DFT results

compound	space group	case	functional	remark	volume [Å³ per atom]	experiment
monoclinic ordered MoReS$_{2.5}$Te$_{0.5}$Se	Pm	ε_[100] = +1.5%, uniaxial	HSE06+D3(BJ)	-	17.9	-
tetragonal GeNi$_2$	P4/nmm	-	DFT-r2SCAN	-	12.1	-
orthorhombic O$_8$Sn$_3$Ti	Immm	biaxial ε$_∥$ = -1%, (001) plane	DFT-PBEsol	-	11.6	-
tetragonal P$_2$Zn$_3$	-	pressurized to 10 GPa	DFT-PBEsol	-	16.1	P2Zn3 (P42/nmc) at ambient pressure: volume = 18.59 Å³/atom (diffraction)
rhombohedral NaRhS$_2$	R3m	-	DFT-PBEsol	-	17.7	-
tetragonal SiZr$_2$	I4/mcm	ε_[110] = -1.2%, uniaxial	CHGNet 0.3.0 (machine-learned potential)	-	19.6	unstrained SiZr2 (I4/mcm): volume = 19.29 Å³/atom (diffraction)
MgZnO2	Cm	-	rigid-ion Morse (force field)	-	11.8	-
tetragonal ordered In$_{0.5}$Al$_{0.5}$Ni	P4/mmm	-	DFT-r2SCAN	-	13.4	-
cubic AgW	Pm$\bar{3}$m	pressurized to 6 GPa	DFT-PBEsol	-	15.6	-
tetragonal CoPt$_7$	I4/mmm	-	MACE-MPA-0 (machine-learned potential)	not the ground state	15.2	-
orthorhombic AtBr$_2$I	Cmc2$_1$	-	DFT (LDA)	-	36.9	-
monoclinic Pd$_2$Pt$_2$Rh	C2/m	-	MACE-MPA-0 (machine-learned potential)	-	15.2	-
Mg2Hg2ZnTe5	I-4m2	-	OFR2	-	32.6	-
trigonal ordered ZrS$_{0.5}$Se$_{1.25}$Te$_{0.25}$	P3m1	-	rev-vdW-DF2	-	25.0	-
tetragonal Cl$_5$K$_3$Mn	I4/mcm	ferromagnetic order	DFT-r2SCAN	-	28.2	-
KTaO3	Pm-3m	-1% biaxial strain in the (110) plane	MACE-MPA-0 (machine-learned potential)	-	12.9	unstrained KTaO3 (Pm-3m): volume = 12.69 Å³/atom (298 K, diffraction)
CaCdTi4O8	Amm2	-	GFN1-xTB (tight binding)	-	9.7	-
cubic perovskite F$_3$MnTl	-	ε_[001] = -2%, uniaxial	DFT-PBEsol	-	14.8	-
Sc3RuGa3Ge2	P-62m	-	DFT-PBEsol	-	17.0	-
triclinic C$_{16}$H$_2$Br$_2$F$_{10}$N$_4$	P$\bar{1}$	pressurized to 2 GPa	HSE06+D3	-	11.2	C16H2Br2F10N4 (P-1) at ambient pressure: volume = 12.45 Å³/atom (100 K, diffraction)
tetragonal Au$_3$CuLa$_2$Sn$_4$	P$\bar{4}$m2	-	DFT-r2SCAN	-	23.9	-
tetragonal CoCu$_6$Pt	P4/mmm	biaxial ε$_∥$ = +1.6%, (001) plane	PET-OMat-S (machine-learned potential)	-	12.3	-
monoclinic AuCu$_2$Pd$_3$Pt$_2$	C2/m	ε_[010] = +2.4%, uniaxial	EAM (force field)	-	14.3	-
paratellurite (O$_2$Te)	-	-	DFT-PBEsol	-	14.4	volume = 14.66 Å³/atom (diffraction)